Calculated properties

At the DFT-LDA level, ordered InSb0.25P0.75 in P-43m shows a crystallographic density Dx of 5.204 g/cm^3, an average distance from each atom to its closest neighbor of 2.576 Å, a unit-cell edge length a of 5.991 Å, an average distance from P to its 4 nearest neighbors of 2.555 Å and an average distance from Sb to its 4 nearest neighbors of 2.719 Å.
According to SCAN, a (100)-oriented B3NP2 surface in Imm2 (d_slab = 6.0 Å) (remark: doubtful: it includes the strain energy of another functional's geometry) has a surface formation energy of 1.3 J m⁻².
According to PBE+D3(BJ), a 2D form of Sb2Te3 in Pnma (thickness 1 layer) has a conduction band minimum below the vacuum level of 4.0 eV.
At the MS2 level, a 2D form of BiSbSTe2 in R3m (thickness 1 layer) shows a calculated smallest direct gap of 0.998 eV.
At the r²SCAN level, Y2TiAlN4 in P-42m (remark: doubtful: it includes the strain energy of another functional's geometry) shows a ΔEf of -1.5 eV per atom.
According to PET-OMat-S (machine-learned potential), In in R-3m has an atomic volume of 28 Å³/atom. In experiments on In (I4/mmm), the volume is 25.49 Å³/atom (diffraction).
According to HSE06@PBE, a (11-20)-oriented ordered In0.5Al0.5Sb surface in P3m1 (d_slab = 6.7 Å) has a calculated band gap of 1.0 eV.
At the GGA-PBEsol level, a (100)-oriented InAl2P3 surface in Imm2 (d_slab = 5.9 Å) shows an IP of 5.5 eV.
According to PBE+D3, carbon substituting for nitrogen in AlN (on 1 of 18 sublattice sites) has a net spin magnetic moment per cell of 1 μ_B and a highest spin magnetic moment among all atomic sites of 0.176 μ_B.
According to r²SCAN, a (010)-oriented PbZnO2 surface in P21/m (d_slab = 5.5 Å) (remark: doubtful: the reference from which the result counts may be unsound) has a surface formation energy of 0.5 J m⁻².
At the r2SCAN+rVV10 level, C substituting for N (site 6 of 6) in GaAlN2 in P3m1 (1 in 24) shows a calculated width of the largest electronic gap close to EF of 2.374 eV and a calculated energy gap between occupied and unoccupied states of 0.000 eV.
At the GGA-PBEsol level, germanium substituting for indium (site 5 of 5) in In5Ga2N7 in R3m (20% Ge-doped) shows a unit-cell edge length a of 3.406 Å, a c of 57.91 Å, a mean distance between the dopant and its 4 nearest neighbours of 1.998 Å and a relative change in volume per atom of -2.786 %.
According to GGA-PBEsol, a neutral Al vacancy in CoNi3Al4 in Im-3m (32-atom cell, from the pure elements) (remark: doubtful) has a defect formation energy of 2.7 eV.
According to r²SCAN, rhombohedral LaAlO3 has a calculated width of the largest electronic gap close to EF of 4.564 eV and a calculated energy gap between occupied and unoccupied states of 4.564 eV. When it is measured, the band gap is 5.5 eV (rhombohedral perovskite, single crystal, 300 K, VUV optical absorption).
At the PET-OMat-S (machine-learned potential) level, ordered GaAs0.8Sb0.2 in Imm2 shows an atomic volume of 25 Å³/atom.
At the DFT-LDA level, a (10-10)-oriented ZnO surface (d_slab = 11.2 Å) shows a conduction band minimum below the vacuum level of 5.0 eV. Measurements on it find an electron affinity of 4.6 eV (single crystal, (10-10) face, sputtered and annealed, extrapolated to time zero after annealing, ARUPS).
According to HSE06@PBE, a (11-20)-oriented Ga2AlP3 surface in P3m1 (d_slab = 5.8 Å) has a calculated band gap of 1.2 eV.
According to DFT-LDA, a 2D form of ordered In0.5Ga0.5Se in P63mc (2-layer-thick film) (remark: doubtful) has a conduction band minimum below the vacuum level of 4.5 eV.
At the GGA-PBEsol level, a neutral Zr vacancy in ZrTaNb2N4 in P-6m2 (32-atom cell) shows a density of states N(E) averaged over approximately EF ± 0.4 eV of 0.270 states/eV per atom.
At the GGA-PBE level, a (001)-oriented CoNiAs2 surface in Pnnm (d_slab = 3.6 Å) shows an average distance from each atom to its closest neighbor of 2.332 Å, a film thickness (nucleus to nucleus) of 2.405 Å and a minimum interatomic distance of 2.332 Å.
According to GGA-PBE, a neutral Ga-on-As antisite (next to 1 Al and 3 Ga) in Ga2AlAs3 in Cm (30-atom cell, from the pure elements) (remark: doubtful: it includes the strain energy of another functional's geometry) has a defect formation energy of 2.2 eV.
At the r²SCAN level, Bi2GaAlSb4 in I-42m shows an atomic volume of 36 Å³/atom.
At the GGA-PBE level, the (11-20) surface of L11 CuNi in R-3m (6.2 Å film) shows a density of states N(E) averaged over approximately EF ± 0.2 eV of 1.236 states/eV per atom.
According to HSE06@PBE, a neutral tin monovacancy in a sheet of ordered Sn0.5Ge0.5S2 (supercell of 24 atoms) has an IP of 6.5 eV.
According to GGA-PBEsol, KBa in Pm-3m (remark: doubtful) has an average distance from each atom to its closest neighbor of 4.389 Å and an average distance from K to its 8 nearest neighbors of 4.389 Å.
At the GGA-PBE level, ordered Al0.25In0.75 in I4/mmm shows a B0 of 40 GPa.
At the r²SCAN level, Ti5VO10 in Amm2 shows a density of states N(E) averaged over approximately EF ± 0.4 eV of 0.456 states/eV per atom, a spin polarization near the Fermi level of 86.99 % and a highest spin magnetic moment among all atomic sites of 1.653 μ_B.
According to GGA-PBEsol, a (010)-oriented RuCoCuAl3 surface in Amm2 (d_slab = 6.2 Å) (remark: doubtful) has a highest spin magnetic moment among all atomic sites of 0.264 μ_B.
According to GGA-PBE, a neutral tantalum-on-aluminum antisite defect (site 2 of 2) in D022 TaAl3 (supercell of 36 atoms) has a mean radial shift ⟨Δr⟩ of the defect's first neighbours (negative if inward) of -0.003 Å and a maximum host-atom displacement of 0.045 Å.
At the GGA-PBEsol level, ordered NaZn0.5Hg0.5H3 in Fm-3m shows a density of states N(E) averaged over approximately EF ± 0.4 eV of 0.105 states/eV per atom, a Voigt–Reuss–Hill shear modulus of 16.90 GPa, a Hill Young's modulus EH of 45.76 GPa and a highest zone-center phonon frequency of the computed cell of 1325 cm⁻¹.
At the GGA-PBEsol level, Pd3Pt2NiSi2Ge in Pm shows a ΔEf of -0.7 eV per atom.
According to GGA-PBEsol, Ba3SrTaNbO9 in P3m1 has a me* of 0.85 m0.